Simulation summary

Crystal	Space group	System	measured	Method	Remark	Result
rock-salt lithium iodide	-	(110) facet, 12.8 Å film	LiI (Fm-3m): electron affinity = 1.4 eV	r2SCAN+D3(BJ)	-	CBM depth below vacuum 1.74 eV
zinc-blende HgSe	F-43m	-	Debye temperature = 151 K (zincblende, from elastic constants, low-temperature limit)	DFT (LDA)	doubtful	longitudinal sound velocity vl (polycrystalline) 2.994 km s⁻¹; S-wave velocity of the polycrystalline material 1.215 km s⁻¹; elastic Debye temperature θD 134.6 K
FeB (iron monoboride)	Pnma, No. 62	(001) facet, 7.9 Å film	-	DFT (PBEsol)	-	density of electronic states g(E) within roughly 0.2 eV on either side of the Fermi level 0.661 states/eV per atom; spin polarisation in the vicinity of the Fermi level -47.05 %; highest spin moment of any atom 1.800 μB
NiBr2 (nickel dibromide)	R-3m, No. 166	-	formation enthalpy = -0.733 eV/atom (298 K)	DFT (LDA)	-	formation enthalpy -0.69 eV atom⁻¹
Ge7C	C2/m, No. 12	neutral vacant Ge site (Va_Ge) (site 1 of 5), 32-atom cell, C-rich	-	r2SCAN+rVV10	doubtful: it includes the strain energy of another functional's geometry	formation enthalpy 2.31 eV
W3Ge2Si4	I4/mmm, No. 139	-	-	DFT (PBEsol)	-	density of electronic states g(E) within roughly 0.4 eV on either side of the Fermi level 0.189 states/eV per atom
YScInN3	P-3m1	C substituting for N (next to 3 In and 3 Sc), 1 in 18	-	DFT (PBEsol)	-	lattice constant a 3.333 Å; unit cell dimension c 15.89 Å; mean dopant-site bond length (CN = 6) 2.305 Å; change in average atomic volume 0.583 %
ZnGeN2	P21/c	-	-	DFT (PBE)	-	average distance between Ge and its 4 nearest neighbours 1.894 Å
double perovskite K2AgSbCl6	-	-	-	DFT (PBE)	-	formation enthalpy -1.24 eV atom⁻¹
cubic aluminum monophosphide	-	neutral vacant P site (Va_P), 54-atom cell	-	DFT (LDA)	-	net spin magnetic moment per cell 0.926 μB; highest spin moment of any atom 0.043 μB
TaMoS2Se2	P-6m2	V substituting for Mo, 1 in 4	-	PBE+D3(BJ)	doubtful	density of electronic states g(E) within roughly 0.4 eV on either side of the Fermi level 0.508 states/eV per atom
MoN (molybdenum mononitride)	P6_3/mmc, No. 194	neutral vacant Mo site (Va_Mo) (site 2 of 2), 32-atom cell, Mo-rich	-	DFT (r2SCAN)	doubtful: it includes the strain energy of another functional's geometry	formation enthalpy -0.31 eV
Ruddlesden-Popper distrontium titanate	I4/mmm, No. 139	-	band gap = 3.5 eV (powder, UV-Vis against BaSO4)	DFT (PBE)	-	computed width of the largest electronic gap close to EF 1.980 eV; computed energy gap between occupied and unoccupied states 1.980 eV
A-type yttrium(III) oxide	-	neutral vacant O site (Va_O) (4-fold site), 30-atom cell, O-rich	-	DFT (PBE)	doubtful: it includes the strain energy of another functional's geometry	formation enthalpy 6.37 eV
HfSeTe	P3m1	sheet, 4 layers	-	DFT (PBE)	-	density of electronic states g(E) within roughly 0.2 eV on either side of the Fermi level 0.208 states/eV per atom
InGaO3	R-3, No. 148	(0001) facet, 4.7 Å film	bulk InGaO3 (β-Ga2O3 type, C2/m): band gap = 3.3 eV (approximate)	DFT (LDA)	-	computed VBM–CBM gap 1.28 eV
alpha-quartz germanium oxide	-	(0001) facet, 7.7 Å film	bulk GeO2 (hexagonal, quartz type, P3121): band gap = 6.6 eV	HSEsol	-	computed VBM–CBM gap 4.19 eV
In2GaAlSe4S2	P1, No. 1	-	-	PET-OMat-S (machine-learned potential)	-	formation enthalpy -0.54 eV atom⁻¹
rock-salt rubidium hydride	Fm-3m, No. 225	(110) facet, 8.4 Å film	-	PET-OMAD-S (machine-learned potential)	-	surface energy per unit area 0.25 J/m²
BCT-zinc monoxide	-	(100) facet, 11.0 Å film	-	MS2	doubtful: it includes the strain energy of another functional's geometry	surface energy per unit area 0.69 J/m²
BN (boron nitride)	P-6m2, No. 187	isolated sheet, 4 layers	-	DFT (LDA)	-	energy of cleavage 0.19 J/m²
chalcopyrite CuGaSe2	I-42d	(110) surface, 5.9 Å film	-	PET-OMat-S (machine-learned potential)	-	surface energy per unit area 0.30 J/m²
SnSi	I-4m2	(100) surface, 16.1 Å film	-	RPBE	doubtful: it includes the strain energy of another functional's geometry	surface energy per unit area 0.49 J/m²
γ-GaSe	R3m	sheet, 1 layer	GaSe (phase not stated): electron affinity = 3.35 eV	revPBE+D3(BJ)	-	CBM depth below vacuum 3.67 eV